Computed values

Calculations on PbSnGe2 (space group P3m1) with AM05 yield a D(E) averaged from about 0.4 eV below to about 0.4 eV above E_F of 0.132 states/eV per atom.

Calculations on Ir10WTa (space group C2/m) with DFT (LDA) yield a D(E) averaged from about 0.4 eV below to about 0.4 eV above E_F of 0.650 states/eV per atom.

Calculations on SnPbCdSe2Te (space group Imm2) with r2SCAN+SOC yield a D(E) averaged from about 0.4 eV below to about 0.4 eV above E_F of 0.091 states/eV per atom.

With hybrid DFT (HSE06), we obtain for Ga2InRuMg2 (space group C2/m) a D(E) averaged from about 0.4 eV below to about 0.4 eV above E_F of 0.329 states/eV per atom, a VRH shear modulus G of 52.20 GPa, an aggregate Young's modulus Y (VRH) of 131.3 GPa, a maximum zone-centre vibrational frequency of the computational cell of 293.8 cm^-1, a ν (Hill average) of 0.258 and a polycrystalline P-wave velocity of 5.080 km s⁻¹.

With DFT (LDA), we obtain for TaYAs (space group I4/mmm) (remark: doubtful) a D(E) averaged from about 0.4 eV below to about 0.4 eV above E_F of 0.608 states/eV per atom.

With hybrid DFT (HSE06), we obtain for Zn4Au2Pt3Rh3 (space group I4/mmm) (-1.6% uniaxial deformation along [001]) a D(E) averaged from about 0.4 eV below to about 0.4 eV above E_F of 0.448 states/eV per atom, a total energy per atom referenced to zero strain of 0.827 meV atom⁻¹ and an applied uniaxial stress (σ > 0 for tension) of -0.764 GPa.

With DFT-PBEsol, we obtain for Mo2W2GeSi7 (space group P4mm) a D(E) averaged from about 0.4 eV below to about 0.4 eV above E_F of 0.130 states/eV per atom, a VRH shear modulus G of 186.7 GPa, an aggregate Young's modulus Y (VRH) of 436.7 GPa, a single-crystal elastic constant C11 of 414.0 GPa, a single-crystal elastic constant C12 of 126.3 GPa and a single-crystal elastic constant C13 of 98.51 GPa.

With r2SCAN+SOC, we obtain for WMo2Hf3N6 (space group R32) a D(E) averaged from about 0.4 eV below to about 0.4 eV above E_F of 0.395 states/eV per atom.

Calculations on MnN (space group I4/mmm) with DFT (LDA) yield a D(E) averaged from about 0.4 eV below to about 0.4 eV above E_F of 0.741 states/eV per atom and a largest local magnetic moment (spin contribution) of 2.568 μ_B. In the lab, MnN (theta-MnN, tetragonally distorted NaCl type, I4/mmm) shows an ordered moment of 3.3 μB (for Mn, 300 K, neutron powder diffraction).

With r2SCAN+D3(BJ), we obtain for Nb2TiSnS8 (space group P-1) a D(E) averaged from about 0.4 eV below to about 0.4 eV above E_F of 0.422 states/eV per atom.

With BEEF-vdW, we obtain for AlAu2Pt (space group I4/mcm) a D(E) averaged from about 0.4 eV below to about 0.4 eV above E_F of 0.390 states/eV per atom.

With DFT-PBEsol, we obtain for Ga3Al2Bi5 (space group C2) a D(E) averaged from about 0.4 eV below to about 0.4 eV above E_F of 0.083 states/eV per atom and a maximum zone-centre vibrational frequency of the computational cell of 270.3 cm^-1.

Calculations on Ti4N (space group Pm-3m) with LAK yield a D(E) averaged from about 0.4 eV below to about 0.4 eV above E_F of 0.970 states/eV per atom.

Calculations on AlMgYLa (space group Imm2) with DFT (r2SCAN) yield a D(E) averaged from about 0.4 eV below to about 0.4 eV above E_F of 0.623 states/eV per atom and a maximum zone-centre vibrational frequency of the computational cell of 227.5 cm^-1.

With PBEsol+SOC, we obtain for PrCo2B2 (space group I4/mmm) a D(E) averaged from about 0.4 eV below to about 0.4 eV above E_F of 1.427 states/eV per atom, a largest local magnetic moment (spin contribution) of 1.722 μ_B and a maximum absolute local orbital moment of 1.525 μ_B.

With DFT-PBEsol, we obtain for Zr2Sb (space group I4/mmm) a D(E) averaged from about 0.4 eV below to about 0.4 eV above E_F of 0.684 states/eV per atom.

With WC, we obtain for Au2VNb2 (space group Fmmm) a D(E) averaged from about 0.4 eV below to about 0.4 eV above E_F of 0.743 states/eV per atom.

Calculations on PbNbP2O8 (space group C2/m) with DFT-PBEsol (remark: doubtful: a missing or small moment may come from starting with too little spin, or none) yield a D(E) averaged from about 0.4 eV below to about 0.4 eV above E_F of 0.474 states/eV per atom.

Calculations on LiSeS7 (space group Cm) with r2SCAN+D3(BJ) yield a D(E) averaged from about 0.4 eV below to about 0.4 eV above E_F of 0.247 states/eV per atom, a maximum zone-centre vibrational frequency of the computational cell of 702.1 cm^-1 and a mixing energy relative to LiSe8 and LiS8 in the C2/m structure of -0.414 meV atom⁻¹.

Calculations on Co3Ta8Si (space group P422) with DFT-PBEsol yield a D(E) averaged from about 0.4 eV below to about 0.4 eV above E_F of 0.902 states/eV per atom, a VRH shear modulus G of 94.95 GPa, an aggregate Young's modulus Y (VRH) of 251.1 GPa, a maximum zone-centre vibrational frequency of the computational cell of 403.9 cm^-1, a mixing energy relative to Ta2Si and Ta2Co in the I4/mcm structure of -5.202 meV atom⁻¹ and a ν (Hill average) of 0.322.

With rVV10, we obtain for Ga2PtS4 (space group C2/m) (remark: doubtful: a missing or small moment may come from starting with too little spin, or none) a D(E) averaged from about 0.4 eV below to about 0.4 eV above E_F of 0.455 states/eV per atom.

With hybrid DFT (HSE06), we obtain for TaC (space group P-62m) a D(E) averaged from about 0.4 eV below to about 0.4 eV above E_F of 0.341 states/eV per atom.

Calculations on W2Nb2Si7Ge (space group I4mm) with hybrid DFT (HSE06) yield a D(E) averaged from about 0.4 eV below to about 0.4 eV above E_F of 0.193 states/eV per atom.

With hybrid DFT (HSE06), we obtain for Pt2RuZr3 (space group P4/mmm) a D(E) averaged from about 0.4 eV below to about 0.4 eV above E_F of 0.510 states/eV per atom and a maximum zone-centre vibrational frequency of the computational cell of 234.1 cm^-1.